Simulation summary

Al<sub>3</sub>Co<sub>2</sub>Rh [No. 164]; PBE; ΔH<sub>f</sub>: -0.74 eV/atom
V<sub>3</sub>Ta<sub>2</sub>Si<sub>3</sub>C [No. 193]; PBE; a: 7.238 Å; lattice parameter c: 5.366 Å
InTe [No. 194], +1.6% axial strain in the [11-20] direction; LDA; E<sub>strain</sub>: 1.306 meV/atom; uniaxial stress (tension positive): 0.766 GPa
rock-salt LiBr [Fm-3m], +3.6% shear strain between [001] and [110]; PBE; mean nearest-neighbour distance: 2.756 Å; d<sub>min</sub>(Br–first shell): 2.756 Å; longest center-to-vertex distance in the Br coordination polyhedron: 2.756 Å
VHfN<sub>2</sub> [No. 123], -1.2% axial strain in the [100] direction; PBE (remark: not the ground state); DOS within ~0.2 eV of E<sub>F</sub>: 0.696 states/eV per atom; average Fermi velocity: 3.669 10⁵ m/s; near-E<sub>F</sub> spin polarization: 48.85 %; max. atomic spin moment m<sub>s</sub>: 1.322 Bohr magnetons; E<sub>strain</sub>: 1.920 meV/atom; uniaxial stress (tension positive): -4.648 GPa
PtMoS<sub>4</sub> [No. 12]; GFN1-xTB (tight binding) (remark: doubtful: it relaxed to a cell whose proportions differ from the given one's by over 8%); minimum optical phonon frequency ω<sub>min</sub> at the Γ point (imaginary modes negative): -192.2 cm-1
SbNbTe<sub>4</sub> [No. 187], +2.4% strain along [1-100], no Poisson relaxation; LDA; DOS within ~0.2 eV of E<sub>F</sub>: 0.871 states/eV per atom; E<sub>strain</sub>: 2.506 meV/atom; uniaxial stress (tension positive): 1.213 GPa
InCo<sub>4</sub>AuS<sub>8</sub> [No. 216], external pressure of 4 GPa; PBE; computed E<sub>g</sub>^dir: 0.595 eV
V<sub>3</sub>La<sub>2</sub>K<sub>2</sub>O<sub>10</sub> [No. 139]; PBE+U; a: 3.959 Å; lattice parameter c: 28.91 Å
Ga<sub>2</sub>CdO<sub>4</sub> [No. 160]; MACE-MPA-0 (machine-learned potential) (remark: doubtful: the cell is unstable against strain in DFT); elastic stiffness coefficient c<sub>44</sub>: 24.36 GPa; Poisson's ratio (Voigt–Reuss–Hill average): 0.357; polycrystalline longitudinal sound velocity: 5.280 km/s; S-wave velocity of the polycrystalline material: 2.490 km/s; θ<sub>D</sub>^el: 359.5 K
ScAlO3 [Cm], +2% biaxial strain in the (100) plane; PBE; volume per atom: 11.7 Å³ per atom; vs experiment: unstrained ScAlO3 (Pnma): volume 9.30 Å³/atom (293 K, diffraction)
NbMoS3Se [P3m1], -2.4% biaxial strain in the (10-10) plane; rev-vdW-DF2; lattice parameter c: 12.03 Å; volumetric mass density: 5.479 g cm⁻³; mean nearest-neighbour distance: 2.449 Å; d<sub>min</sub>(Se–first shell): 2.529 Å; longest center-to-vertex distance in the Se coordination polyhedron: 2.550 Å; out-of-plane strain ε<sub>⊥</sub> for the (10-10) orientation: 0.857 %
ilmenite-type TiMgO<sub>3</sub>, same cell size and shape as MgGeO<sub>3</sub>; PBEsol; elastic stiffness coefficient c<sub>33</sub>: 302.4 GPa; elastic stiffness coefficient c<sub>44</sub>: 93.32 GPa; Poisson's ratio (Voigt–Reuss–Hill average): 0.299; polycrystalline longitudinal sound velocity: 9.063 km/s; S-wave velocity of the polycrystalline material: 4.849 km/s; θ<sub>D</sub>^el: 753.7 K; vs experiment: unstrained TiMgO3 (R-3): Debye temperature 687 K (from elastic constants, from the density and sound velocities measured by Liebermann); unstrained TiMgO3 (ilmenite structure, R-3): longitudinal speed of sound 8.38 km/s (polycrystal), transverse speed of sound 4.49 km/s (polycrystal)
WSe<sub>2</sub>, isolated sheet, same cell size and shape as TiSe<sub>2</sub>; PBEsol; vacuum work function: 4.48 eV
ZnLu<sub>2</sub>S<sub>4</sub> [No. 227]; PBE; effective mass of electrons: 0.22 mₑ
Na4BN2Cl [P4/mmm], on the lattice of Cu4BN2Cl; PBEsol; computed E<sub>g</sub>^dir: 0.406 eV